Simulation summary

| Crystal | Space group | System | Functional | Volume per atom [Å^3/atom] | experimental value |
|---|---|---|---|---|---|
| Pt4AgTi5 | #47 | - | DFT-PBEsol | 15.2 | - |
| PtTe5 | #10 | - | DFT-r2SCAN | 30.1 | - |
| SrMgAu2Ga2 | #164 | - | DFT-r2SCAN | 21.4 | - |
| tetragonal barium peroxide | #139 | -0.75% [001] uniaxial strain | MACE-MPA-0 (machine-learned potential) | 17.3 | unstrained BaO2 (I4/mmm): volume 16.52 Å³/atom (diffraction) |
| Zr3Sn | #221 | - | DFT-PBEsol | 21.5 | Zr3Sn (Pm-3n): volume 22.31 Å³/atom (diffraction) |
| NaMgIrH6 | #216 | - | SCAN | 8.7 | - |
| TaTi2SiC4 | #156 | pressurized to 4.5 GPa | DFT (LDA) | 11.9 | - |
| KAgZrF6 | #149 | pressurized to 10 GPa | r2SCAN+rVV10 | 14.1 | - |
| ordered Sr0.5Ca1.5Pb3Ga | #160 | - | MS-PBEl | 30.3 | - |
| EuNi2Si2 | #139 | - | MACE-MPA-0 (machine-learned potential) | 16.0 | - |
| CuCo5 | #189 | - | HISS | 12.8 | - |
| YScIn2N4 | #99 | (001) in-plane biaxial strain of -1% | DFT-HSE06 | 12.6 | - |